Simulation summary

| Crystal | Symmetry | Case | Functional | Result | expt. |
|---|---|---|---|---|---|
| SnGeBi4Te8 | Cm | +3% uniaxial strain along [010] | r²SCAN+D3(BJ) | a-axis lattice constant 28.13 Å; b-axis lattice constant 4.491 Å; length of lattice vector c 7.495 Å; ρ_calc 7.200 g/cm³; nearest-neighbor distance averaged over all atoms 3.023 Å; minimum first-shell distance around Bi 3.041 Å | - |
| MnFeCo4Ga2 | R3m | +2.4% biaxial strain in the (11-20) plane | DFT (PBEsol) | a-axis lattice constant 4.039 Å; length of lattice vector c 40.12 Å; ρ_calc 8.723 g/cm³; nearest-neighbor distance averaged over all atoms 2.423 Å; minimum first-shell distance around Ga 2.414 Å; distance from Ga to its farthest first-shell neighbor 2.953 Å | - |
| Au2GeSe3 | Cmc2_1 | -1.5% biaxial strain parallel to (100) | r²SCAN+D3(BJ) | a-axis lattice constant 12.10 Å; b-axis lattice constant 8.111 Å; length of lattice vector c 6.258 Å; ρ_calc 7.610 g/cm³; nearest-neighbor distance averaged over all atoms 2.387 Å; minimum first-shell distance around Au 2.433 Å | - |
| Al3Pd2 | P6_3/mmc | under 6 GPa | r2SCAN meta-GGA | a-axis lattice constant 3.817 Å; length of lattice vector c 12.84 Å; ρ_calc 6.023 g/cm³; nearest-neighbor distance averaged over all atoms 2.473 Å; mean distance between the palladium site and the 8 closest atoms 2.562 Å | Al3Pd2 (P-3m1) at ambient pressure: density 6.132 g/cm³ (X-ray) |
| orthorhombic indium(II) sulfide | - | - | DFT (PBEsol) | a-axis lattice constant 4.386 Å; b-axis lattice constant 10.67 Å; length of lattice vector c 3.949 Å; ρ_calc 5.276 g/cm³; nearest-neighbor distance averaged over all atoms 2.516 Å | a = 4.443, b = 10.642, c = 3.94 Å (diffraction, on the paper's own axes), density 5.18 g/cm³ |
| TiNi | P31m | uniaxially strained by +2% along [0001] | DFT (PBEsol) | a-axis lattice constant 7.108 Å; length of lattice vector c 5.391 Å; ρ_calc 6.751 g/cm³; nearest-neighbor distance averaged over all atoms 2.453 Å; minimum first-shell distance around Ni 2.402 Å; distance from Ni to its farthest first-shell neighbor 2.990 Å | unstrained TiNi (phase not stated): density 6.45 g/cm³ (55-Nitinol, near-equiatomic) |
| Cu2Au9Mn | P4/mmm | under 10 GPa | r2SCAN meta-GGA | a-axis lattice constant 3.996 Å; length of lattice vector c 11.69 Å; ρ_calc 17.40 g/cm³; nearest-neighbor distance averaged over all atoms 2.780 Å; minimum first-shell distance around Cu 2.764 Å; distance from Cu to its farthest first-shell neighbor 2.826 Å | - |
| brownmillerite-type In2Sr2O5 | - | - | HSE06 hybrid DFT | a-axis lattice constant 15.85 Å; b-axis lattice constant 6.073 Å; length of lattice vector c 5.846 Å; ρ_calc 5.723 g/cm³; nearest-neighbor distance averaged over all atoms 2.163 Å; minimum first-shell distance around In 2.023 Å | a = 15.84, b = 6.049, c = 5.81 Å (diffraction, on the paper's own axes) |
| PbRuBa2S6 | P4/mmm | under 1 GPa | r2SCAN meta-GGA | a-axis lattice constant 4.986 Å; length of lattice vector c 9.997 Å; ρ_calc 5.181 g/cm³; nearest-neighbor distance averaged over all atoms 2.621 Å; minimum first-shell distance around Ru 2.293 Å; distance from Ru to its farthest first-shell neighbor 2.493 Å | - |
| WTl2Br6 | Fm-3m | - | r2SCAN meta-GGA | a-axis lattice constant 10.34 Å; ρ_calc 6.442 g/cm³; nearest-neighbor distance averaged over all atoms 2.769 Å; minimum first-shell distance around W 2.516 Å; distance from W to its farthest first-shell neighbor 2.516 Å | - |
| Nb2Ru2C3 | C2/m | - | r2SCAN meta-GGA | a-axis lattice constant 10.32 Å; b-axis lattice constant 3.227 Å; length of lattice vector c 5.216 Å; ρ_calc 8.434 g/cm³; nearest-neighbor distance averaged over all atoms 2.089 Å; conventional unit-cell parameter β 105.9 ° | - |
| BiLaRb2S4 | P2/m | under 1 GPa | HSE06 hybrid DFT | a-axis lattice constant 7.270 Å; b-axis lattice constant 4.204 Å; length of lattice vector c 7.981 Å; ρ_calc 4.624 g/cm³; nearest-neighbor distance averaged over all atoms 2.968 Å; minimum first-shell distance around Bi 2.839 Å | - |
| BiIn2IrO8 | Cmmm | +1.6% biaxial strain parallel to (001) | r2SCAN meta-GGA | a-axis lattice constant 6.854 Å; b-axis lattice constant 7.038 Å; length of lattice vector c 6.493 Å; ρ_calc 8.046 g/cm³; nearest-neighbor distance averaged over all atoms 2.027 Å; minimum first-shell distance around In 2.123 Å | - |
| IrLaSbO6 | P312 | - | r2SCAN meta-GGA | a-axis lattice constant 5.304 Å; length of lattice vector c 5.164 Å; ρ_calc 7.245 g/cm³; nearest-neighbor distance averaged over all atoms 2.055 Å; minimum first-shell distance around Sb 2.006 Å; distance from Sb to its farthest first-shell neighbor 2.006 Å | - |
| CrLiKO4 | I-4 | - | HSE06 hybrid DFT | a-axis lattice constant 5.558 Å; length of lattice vector c 8.014 Å; ρ_calc 2.174 g/cm³; nearest-neighbor distance averaged over all atoms 1.841 Å | - |
| aluminum orthoarsenate | C222_1 | -1% biaxial strain parallel to (001) | HSE06 hybrid DFT | a-axis lattice constant 7.234 Å; b-axis lattice constant 7.242 Å; length of lattice vector c 7.260 Å; ρ_calc 2.897 g/cm³; nearest-neighbor distance averaged over all atoms 1.686 Å; minimum first-shell distance around O 1.674 Å | unstrained AlAsO4 (trigonal, P3121): density 3.36 g/cm³ (293 K, X-ray density) |